* Ti2Ge5C7 [R3m]: PET-OMat-S+D3(BJ) (machine-learned potential) volume 12 Å³/atom
* CoSi [P2_1/c]: HSE06 volume 10 Å³/atom
* GaPtNb [F-43m]: LDA volume 18 Å³/atom
* MgHg3ZnTe5 [R3m], -1.2% uniaxial strain along [11-20]: PBEsol volume 33 Å³/atom
* CuAg2AsTe4 [I-4], (110) plane strained biaxially by +1%: HSE06 volume 30 Å³/atom
* InSb-I: LDA volume 34 Å³/atom; vs observed: volume = 34.12 Å³/atom (diffraction)
* WTiNbSi6 [P2]: PBEsol volume 14 Å³/atom
* AlV3Nb2 [R-3m]: PBEsol volume 15 Å³/atom
* Nb5Ni [Cmmm], +1% biaxial strain in the (001) plane: HSE06 volume 17 Å³/atom; vs observed: unstrained Nb5Ni (Fd-3m): volume = 16.44 Å³/atom (diffraction)
* InAl4PAs4 [R3m], +0.75% uniaxial strain along [0001]: PBEsol volume 23 Å³/atom
* Ni2BaSi2N [I4/mmm]: WC volume 15 Å³/atom
* Fr2MoOI5 [I4mm]: r2SCAN (remark: not the ground state) volume 44 Å³/atom
* FeNi5 [P4/mmm]: HSEsol volume 11 Å³/atom
* ZnCaRb2F6 [Fm-3m]: r2SCAN+D4 volume 15 Å³/atom
* ZrSiC2 [R3m]: WC volume 13 Å³/atom
* NiTa [P4/mmm]: PET-OMat-S (machine-learned potential) volume 14 Å³/atom
* ilmenite-type MgGeO3 [R-3], +1.5% biaxial strain in the (10-10) plane: HSE06 volume 10 Å³/atom; vs observed: unstrained MgGeO3 (R-3): volume = 9.67 Å³/atom (diffraction)
* Si3As4 [P6_3/m]: BEEF-vdW volume 26 Å³/atom
* GaBNAs [P3m1]: BEEF-vdW volume 13 Å³/atom
* MgZn3S4 [Pm]: PBEsol volume 20 Å³/atom
* OsRbF6 [R-3m]: vdW-DF-C09 volume 16 Å³/atom
* Mg2BeP2 [P3m1]: PET-OMAD-S (machine-learned potential) volume 17 Å³/atom
* CdTiMg2 [P4/mmm]: MACE-MPA-0 (machine-learned potential) (remark: not the ground state) volume 20 Å³/atom
* MgCdSnS3 [P3m1]: r2SCAN volume 21 Å³/atom
* Hg3SSeTe [Imm2]: PET-OMat-S (machine-learned potential) volume 31 Å³/atom
* TlAgGeF6 [P312], (0001) plane strained biaxially by -3%: PBEsol volume 18 Å³/atom
* Ga3YCa2 [P4/mmm]: PET-MAD-S 1.6 (machine-learned potential) volume 24 Å³/atom
* RuLaCa2O6 [P-1]: SevenNet-l3i5+D3(BJ) (machine-learned potential) (remark: not the ground state; doubtful) volume 14 Å³/atom
* L12 AlNi3, +2% uniaxial strain parallel to [001]: LDA volume 11 Å³/atom
* MgCdSSe [P3m1], +1% biaxial strain in the (0001) plane: r2SCAN volume 26 Å³/atom
* Ni2Nb [Immm], (001) plane strained biaxially by +3.6%: r2SCAN+rVV10 volume 13 Å³/atom
* Ga2AlIn3P6 [C2/m]: PET-OMAD-S (machine-learned potential) volume 18 Å³/atom